First-principles data

According to GAM, In3Al2P2Sb3 (R3m) (+1.5% biaxial strain in the (0001) plane) has an atomic volume of 31.1 Å3/atom. According to DFT-r2SCAN, CsKAuP (#40) (lattice fixed to that of RbKAuP) (remark: doubtful) has a static relative permittivity of 12.4. At the DFT-HSE06 level, ordered Mg0.5Cd0.5Cl (#12) shows a unit cell dimension a of 6.274 angstrom, a b of 3.622 angstrom, a cell length c of 10.87 angstrom, a mass density of 2.844 g/cm^3, a mean nearest-neighbour (NN) spacing of 2.781 angstrom and an average nearest-neighbor distance around Cd (CN = 12) of 4.052 angstrom. According to DFT-r2SCAN, GaAl6BN8 (F-43m) (at 6 GPa) (remark: without LO-TO splitting) has a maximum zone-center phonon frequency (no LO-TO splitting) of 819 cm-1. According to DFT-PBEsol, CaMgTl2BrCl5 (#1) (remark: without LO-TO splitting) has a maximum zone-center phonon frequency (no LO-TO splitting) of 286 cm-1. At the DFT-r2SCAN level, Al2BiSbTe4 (#10) shows a min. optical phonon freq. at Γ (imag. as negative) of -46.52 cm-1. At the PBEsol+D3(BJ) level, AlAsSnSe (P3m1) (remark: doubtful: it relaxed to a cell whose proportions differ from the given one's by over 8%) shows an E_f of -0.27 eV per atom. When EuMnSbF (P4/nmm) at ambient pressure is measured, the volume is 21.93 Å³/atom (293 K, diffraction). According to DFT-r2SCAN, EuMnSbF (Pmmn) (at 3 GPa) has an atomic volume of 20.3 Å3/atom.